Computed values

Within PBE, an In dopant on a Hg site in AgCuHgI4 [#16] (1 of 4 replaced) is found to have a lattice parameter a of 6.276 Å, a unit cell dimension b of 6.491 Å, a c lattice constant of 6.497 Å, a ⟨d⟩ from the doped site to its 4 NNs of 3.006 Å and an atomic volume change ΔΩ/Ω0 of 1.190 %. Within PBEsol+D3(BJ), a (110) slab of mercury telluride (HgTe) (thickness of about 7 Å, with substitution of the outermost Te by S) is found to have a conduction band minimum below the vacuum level of 5.3 eV. hafnium titanate (HfTiO4) [#26] was studied in HSE06, where its calculated largest gap near EF equals 4.110 eV and its calculated HOMO-LUMO gap equals 4.110 eV. In the lab, HfTiO4 (orthorhombic, Pbcn) shows an optical gap of 3.42 eV (nanostructure, nanocrystalline sputtered film, allowed indirect transition, optical transmission). Within PBEsol, TaNbC2 [#187] is found to have an average DOS within approximately ±0.2 eV of the Fermi level of 0.810 states/eV per atom, a mean Fermi velocity ⟨vF⟩ of 3.403 10⁵ m/s, an isotropic shear modulus μ (Hill approximation) of 126.7 GPa, a modulus of elasticity (Hill average) of 333.1 GPa, an elastic stiffness coefficient c11 of 507.1 GPa and an elastic stiffness coefficient c12 of 186.1 GPa. Within PBEsol, a (100)-oriented WTiO4 surface [#119] (5.8-Å-thick slab) is found to have a work function Φ of 4.2 eV. corundum-type indium oxide was studied in PBE (remark: doubtful: it includes the strain energy of another functional's geometry), where its ΔHf equals -1.5 eV/atom. When it is measured, the formation enthalpy is -925.92 kJ/mol (α, 298 K). Within PET-OMat-S (machine-learned potential), a neutral Nb interstitial in NbSnS3Se [#156] (24-atom supercell, referenced to the pure elements) (remark: doubtful: it includes the strain energy of another functional's geometry) is found to have a formation energy of -0.3 eV. Within LDA, N substituting for C in TiNbAlC [P-6m2] (12.5% N) is found to have an average DOS within approximately ±0.4 eV of the Fermi level of 0.369 states/eV per atom. Sc2BiSbSe4Te2 [#8] was studied in LAK (remark: doubtful: it includes the strain energy of another functional's geometry), where its ΔHf equals -0.9 eV/atom. Within PBEsol, an In dopant on a Sn site in MgSnSb2 [#160] (1 of 7 replaced) is found to have a ΔE_sub of 0.0 eV. Within PBE, a (11-20)-oriented SrMn2As2 surface [#164] (5.9-Å-thick slab) (remark: not the ground state; doubtful: it includes the strain energy of another functional's geometry) is found to have a γ_surf of 0.7 J/m^2. A neutral Al-on-Zr antisite defect (15-fold site) in Zr3AlN [#63] (30 atoms/cell) was studied in r2SCAN, where its average DOS within approximately ±0.4 eV of the Fermi level equals 0.532 states/eV per atom. Within PBEsol, a (001)-oriented β-InGaO3 surface (11.8-Å-thick slab) is found to have a calculated bandgap of 0.6 eV. When bulk InGaO3 (β-Ga2O3 type, C2/m) is measured, the band gap is 3.3 eV (approximate). Within MACE-MPA-0 (machine-learned potential), a (100)-oriented CoNi2Si6 surface [#139] (3.8-Å-thick slab) is found to have a γ_surf of 1.4 J/m^2. a (11-20)-oriented GaAlN2 surface [#156] (6.3-Å-thick slab) was studied in PET-OMat-S (machine-learned potential), where its γ_surf equals 1.9 J/m^2. Within PBE, a (010)-oriented W2Si3Ge surface [#38] (9.1-Å-thick slab) is found to have a work function Φ of 4.4 eV. Janus PtSSe [P3m1] was studied in LDA (remark: doubtful: it includes the strain energy of another functional's geometry), where its ΔHf equals -0.4 eV/atom. Within HSE06@PBE, a (10-10)-oriented Ga3PAs2 surface [#186] (10.2-Å-thick slab) is found to have a calculated Eg (direct) of 1.697 eV. Within HSE06@PBE, a (010)-oriented orthorhombic barium fluoride surface (8.2-Å-thick slab) is found to have a calculated Eg (direct) of 7.757 eV. When bulk BaF2 (fluorite, Fm-3m) is measured, the smallest direct gap is 11.0 eV (single crystal, Γ15-Γ1 interband transition, above exciton peak, reflection spectra). Within optB88-vdW, a neutral Zn vacancy in MgZnO2 [R3m] (28-atom cell, from the pure elements) (remark: doubtful: it includes the strain energy of another functional's geometry) is found to have a formation energy of 6.0 eV. The neutral Nb vacancy (site 2 of 2) in Ta2Nb2TiC5 [#8] (30 atoms/cell) was studied in PBE, where its average outward displacement of the defect's nearest neighbors equals 0.044 Å and its displacement d_max of the most displaced host atom equals 0.110 Å. a (001)-oriented NiCu5 surface [#10] (18.7-Å-thick slab) was studied in PBE, where its mean distance to the closest neighbouring atom equals 2.529 Å, its film thickness (nucleus to nucleus) equals 16.65 Å and its shortest interatomic contact equals 2.513 Å. A neutral Sn-on-Hf antisite defect in Hf2Sn2S7Se [#8] (24-atom supercell, referenced to the pure elements) was studied in AM05 (remark: doubtful: it includes the strain energy of another functional's geometry), where its formation energy equals 3.2 eV. A P dopant on an O site (next to 1 Ir) in Ba2IrO4 [#139] (1 of 20 replaced) was studied in LDA, where its lattice parameter a equals 3.963 Å, its c lattice constant equals 13.35 Å, its avg. dopant–NN distance equals 2.214 Å and its atomic volume change ΔΩ/Ω0 equals 3.154 %. epsilon-Cu3Sn [Pmmn] was studied in PBEsol, where its average DOS within approximately ±0.2 eV of the Fermi level equals 0.271 states/eV per atom. Within PBE, an ultrathin sheet of boron nitride (BN) [#187] (2L) (remark: doubtful) is found to have a CBM effective mass of 0.86 m₀. Within PBE, CdMgSSe [#160] is found to have a lattice parameter a of 4.213 Å, a c lattice constant of 20.52 Å, a ρ_calc of 3.913 g cm⁻³, a mean distance to the closest neighbouring atom of 2.519 Å and a shortest interatomic contact of 2.460 Å. Within PBEsol, a (10-11)-oriented β-quartz-type beryllium fluoride surface (6.6-Å-thick slab) is found to have a γ_surf of 0.6 J/m^2. Within optB86b-vdW, an ultrathin sheet of bulk Janus 3R-MoSSe (3L) is found to have a calculated bandgap of 0.4 eV. In experiments on MoSSe (P3m1), the band gap is 1.96 eV (film, 1 layer, 13 K, scanning tunnelling spectroscopy). A Ni dopant on a Fe site in CrFeO3 [#148] (1 of 8 replaced) was studied in r2SCAN, where its ΔE_sub equals 1.5 eV. Within PBE+D3(BJ), Sn2GeSe6 [#12] is found to have a lowest zone-center optical phonon frequency (negative if imaginary) of 46.09 cm-1. Within LDA, an ultrathin sheet of GeSSe [#156] (2L) (remark: doubtful) is found to have a work function Φ of 5.7 eV.